First-principles data

[G₀W₀@r2SCAN] Sc2Ge3 (space group Immm, no. 71): lifetime of electrons at 2 eV by G0W0 = 9.1 fs, inelastic mean free path of electrons at 2 eV by G0W0 = 3.3 nm, inelastic mean free path of electrons at 5 eV by G0W0 = 0.7 nm, lifetime of holes at 2 eV by G0W0 = 6.6 fs, inelastic mean free path of holes at 2 eV by G0W0 = 3.7 nm
[r2SCAN+rVV10] Cs2AgNbTe4 (space group Fddd), (012) surface: surface energy = 0.23 J/m²
[r2SCAN, from the optical spectrum] Y4GeSe3 (space group I4/mmm): plasma energy of the free electrons = 4.43 eV
[perturbation theory (r2SCAN)] ScAlCO (space group P6_3mc, no. 186), temperature: 300, bands: hse06, carriers: electrons, doping: 19: electronic permittivity, as AMSET was given it = 7.0
[r2SCAN+U] ZnFe2(AsO4)2(OH)2 (space group P21/c): volume = 11.1 Å³ per atom [measured: volume = 10.94 Å³/atom (diffraction)]
[r2SCAN] ZnGa2GeN4 (space group Pmn2_1, no. 31): electronic permittivity by r2SCAN = 5.49
[r2SCAN] Sc2SiSe (space group Cmcm, no. 63): free path beyond which half of the heat is carried at 300 K by the Boltzmann equation in r2SCAN = 29.0 nm, share of the heat-carrying phonons' scattering that is by four-phonon collisions at 300 K by the Boltzmann equation in r2SCAN = 8.9 %
[r2SCAN] TiB (titanium monoboride) (space group Pnma, no. 62): bulk modulus = 216 GPa
[r2SCAN's bands with HSE06's correction to the gap (with spin-orbit coupling)] K2Pd3Se4 (space group Fddd, no. 70), temperature: 600, doping: 19: calculated band gap with spin-orbit coupling, negative for an overlap = 1.45 eV
[r2SCAN+rVV10] HfGe2 (hafnium digermanide) (space group Cmcm, no. 63): ratio of the second-greatest to the greatest of the three principal plasma energies = 0.97, share of sunlight that a flat surface absorbs = 42 %, transmittance of daylight through a film 10 nm thick = 17 %, plasmonic quality −ε1/ε2 at 633 nm = 0.00, reflectance at 633 nm = 57 %, contrast of the reflectance between polarisations at 633 nm = 7 points
[r2SCAN] FeNiAl5 (space group Cmcm, no. 63): resistivity at 300 K = 30.6 μΩ cm
[Boltzmann equation in r2SCAN] InAl11O17 (space group P6_3/mmc, no. 194): share of the lattice thermal conductivity that is tunnelling between modes at 300 K by the Boltzmann equation in r2SCAN = 14.43 %, mean width of the phonons, as a share of their frequency, at 300 K by the Boltzmann equation in r2SCAN = 1.81 %